Calculated properties

| compound | space group | system | functional | remark | result | observed |
|---|---|---|---|---|---|---|
| VNb2Ta2N5 | Imm2 | under 2 GPa | PBEsol | - | average DOS within approximately ±0.2 eV of the Fermi level 0.430 states/eV per atom | - |
| Ti3Ta2Si | P63/mmc | - | PBEsol | - | V/N 16 Å3/atom | - |
| Ga4PSb3 | Pmm2 | on the lattice of In4PSb3 | PBEsol | - | mean nearest-neighbor separation 2.672 Å; average distance from the Ga site to its 4 nearest neighbors 2.757 Å | - |
| PdPtSbBi | P3m1 | - | PBE | - | unit cell dimension a 4.273 Å; c 5.664 Å; density 11.72 g/cm3; mean nearest-neighbor separation 2.793 Å; shortest Bi nearest-neighbour distance 2.859 Å; maximum distance from Bi to its first-shell neighbors 2.866 Å | - |
| Zn7S6Se | Imm2 | -1.5% biaxial (001) strain at constant perpendicular cell length | PBEsol | - | effective mass of electrons 0.16 m0 | - |
| ordered Si2.5Ge0.5N4 | Pm | -0.75% (001) biaxial strain | GFN1-xTB (tight binding) | - | theoretical min. direct gap 4.162 eV | - |
| SnSi7Ge8 | Pm | - | PBEsol | - | unit cell dimension a 6.865 Å; b 3.968 Å; c 13.15 Å; density 4.220 g/cm3; mean nearest-neighbor separation 2.404 Å; lattice parameter β (conventional cell) 100.1 deg | - |
| LuGaO3 | C2/m | - | HSE06@PBE | - | theoretical band-gap energy 4.6 eV | - |
| K3Cl2Br | I4/mmm | [110] axis strained uniaxially by +2% | PBEsol | - | V/N 33 Å3/atom | - |
| NaAsSe2 | R-3m | - | PBE | - | theoretical band-gap energy 0.8 eV | NaAsSe2 (Pc): band gap = 1.75 eV (powder, optical absorption edge) |
| calcite-type VBO3 | R-3c | - | PBEsol | - | ΔE_f -2.4 eV atom⁻¹ | - |
| GeBi2Te4 | R-3m | - | r2SCAN+rVV10 | - | V/N 33 Å3/atom | volume = 29.61 Å³/atom (diffraction) |
| alpha-Fe2O3 | R-3c | ISPIN = 1 | LAK | - | average DOS within approximately ±0.4 eV of the Fermi level 1.235 states/eV per atom | - |
| anatase HfO2 | I41/amd | -1% (001) biaxial strain | GW (G0W0 from PBE) | - | theoretical min. direct gap 6.686 eV | unstrained HfO2 (monoclinic, P21/c): smallest direct gap = 5.61 eV (powder, 300 K, diffuse reflectance) |
| GdCuSn | P63mc | -1% uniaxial strain along [1-100] | PBE | - | unit cell dimension a 4.543 Å; c 7.418 Å; density 8.448 g/cm3; mean nearest-neighbor separation 2.781 Å; shortest Cu nearest-neighbour distance 2.693 Å; maximum distance from Cu to its first-shell neighbors 3.084 Å | unstrained GdCuSn (P63mc): a = 4.534 Å (single crystal, single-crystal X-ray diffraction) |
| cubic CdKF3 | - | - | r²SCAN | - | theoretical band-gap energy 3.8 eV | - |
| ZnSiO3 | R32 | - | SevenNet-0 (machine-learned potential) | - | modulus of rigidity (Hill average) 67.40 GPa; polycrystalline Young's modulus (Hill) 181.1 GPa; elastic stiffness coefficient c11 306.0 GPa; elastic stiffness coefficient c12 202.3 GPa; elastic stiffness coefficient c13 92.10 GPa; elastic stiffness coefficient c33 355.9 GPa | - |
| half-Heusler CoTiAs | - | applied [001]–[110] shear of +4.5% | PBEsol | - | mean nearest-neighbor separation 2.357 Å; shortest Ti nearest-neighbour distance 2.352 Å; maximum distance from Ti to its first-shell neighbors 2.444 Å | - |
| GePbCSn | P3m1 | - | LAK | doubtful: it includes the strain energy of another functional's geometry | ΔE_f 0.8 eV atom⁻¹ | - |
| LuPd2 | I4/mmm | on the lattice of LuAg2 | PBE | - | average DOS within approximately ±0.2 eV of the Fermi level 0.598 states/eV per atom; Drude ħω_p (rms average over x, y and z) 4.341 eV; intraband plasma frequency ω_p (E ∥ ab) 4.136 eV; intraband plasma energy for polarisation parallel to the c axis 4.724 eV; direction-averaged ρλ 13.57 10⁻¹⁶ Ω m²; ρλ figure of merit for basal-plane transport 15.06 10⁻¹⁶ Ω m² | - |
| Gd2O3 | P-3m1 | fixed La2O3 cell | PBEsol | - | theoretical band-gap energy 2.6 eV | unstrained Gd2O3 (bixbyite, Ia-3): band gap = 5.3 eV |
| CoKF3 | P4/mmm | under 3 GPa | r²SCAN | doubtful: the run may have ended in a false, metastable or unconverged electronic or spin state | unit cell dimension a 3.978 Å; c 4.017 Å | - |
| ordered Zr0.5Ti0.5O2 | Cmmm | - | HSE03 | - | theoretical min. direct gap 3.543 eV | Zr0.5Ti0.5O2 (alloy, Pbcn): band gap = 3.65 eV (diffuse reflectance at room temperature) |
| PdNiGeSi | P4mm | +1.6% biaxial strain in the (100) plane | PBEsol | - | average DOS within approximately ±0.2 eV of the Fermi level 0.303 states/eV per atom; strain energy per atom 1.832 meV per atom; average in-plane stress (tensile positive) 1.295 GPa | - |
| LiBe2SiGe | P4/nmm | -1% biaxial strain in the (001) plane | PBE | doubtful | average DOS within approximately ±0.2 eV of the Fermi level 0.209 states/eV per atom | - |
| MgGeO2 | C2/m | - | r²SCAN | - | direction-averaged hole mass m_h (harmonic mean) 1.418 m0 | - |
| Zn4Mg2SSe5 | P3m1 | +1.6% (0001) biaxial strain | PBE | - | V/N 25 Å3/atom | - |
| L12 InPt3 | Pm-3m | - | PBEsol | - | average DOS within approximately ±0.2 eV of the Fermi level 0.742 states/eV per atom; mean Fermi velocity ⟨v_F⟩ 3.960 10⁵ m/s; Drude ħω_p (rms average over x, y and z) 4.954 eV; direction-averaged ρλ 9.366 10⁻¹⁶ Ω m² | - |
| Ni2PdRuSi4 | Pm | - | SevenNet-l3i5 (machine-learned potential) | doubtful: it relaxed to a cell whose proportions differ from the given one's by over 8% | V/N 13 Å3/atom | - |
| LiZn4PBi2 | P4/mmm | under 1.5 GPa | PBE | - | V/N 27 Å3/atom | - |
| B2NAs | P-4m2 | [001] axis strained uniaxially by -0.5% | PBE | - | mean transverse normal strain 0.107 % | - |
| NiCo2RuSi8 | R3m | [0001] axis strained uniaxially by -3% | MACE-MPA-0 (machine-learned potential) | - | strain energy per atom 6.647 meV per atom; uniaxial tensile stress (negative in compression) -5.362 GPa | - |